Calculated properties

When TiS₂ in Cm, No. 8 is calculated with SCAN+rVV10 (remark: doubtful: so small a gap may close between the k-points), the calculated band gap E_g is 0.1 eV. In experiments on TiS2 (1T, P-3m1), the band gap is 0.17 eV. When MnFeNiGa in F4̄3m, No. 216 is calculated with LDA, the calculated band gap E_g is 0.0 eV. When CaMnRhP2 in I-4m2 (+0.5% uniaxial strain along [100]) is calculated with HSE06, the calculated band gap E_g is 0.0 eV. We ran GAM on IrSiSe in P21/c and found that its calculated band gap E_g is 0.9 eV. We ran HLE16 on Mg2STe in R-3m and found that its calculated band gap E_g is 1.2 eV. When hexagonal diamond Si in P63/mmc (-0.5% uniaxial strain along [0001]) is calculated with WC, the calculated band gap E_g is 0.3 eV. In experiments on unstrained Si (4-layer polytype, P63/mmc), the band gap is 1.2 eV (optical transmission). When MoNi₃Zn₂ in P4/mmm, No. 123 is calculated with r²SCAN+rVV10, the calculated band gap E_g is 0.0 eV. When CaV2O6 in C2/m (+1% uniaxial strain along [001], other dimensions held) is calculated with TPSSh, the calculated band gap E_g is 3.9 eV. When In₅Al₃As₈ in R3m, No. 160 (lattice fixed to that of In₅Al₃P₈) is calculated with HSEsol+SOC, the calculated band gap E_g is 1.1 eV. When Te₂Se in P6₃mc, No. 186 (at 6 GPa) is calculated with HSE06+D3(BJ) (remark: doubtful: the gap is so narrow that the bands may be crossed or inverted), the calculated band gap E_g is 0.1 eV. When CoPd2Ni3As3 in Amm2 is calculated with PBEsol, the calculated band gap E_g is 0.0 eV. When Ba₂Au₂Ag₂SnGe₃ in C2, No. 5 is calculated with HISS+SOC, the calculated band gap E_g is 0.0 eV. When MgZn₂Se₃ in P3m1, No. 156 is calculated with GLLB-SC, the calculated band gap E_g is 2.7 eV. When W₂IrNi in Pmm2, No. 25 is calculated with optB86b-vdW, the calculated band gap E_g is 0.0 eV. We ran DD-RSH-CAM+SOC on Li2PbCl4 in C2/m and found that its calculated band gap E_g is 5.5 eV. When ScZrRh₆ in P4/mmm, No. 123 is calculated with vdW-DF3-opt1, the calculated band gap E_g is 0.0 eV.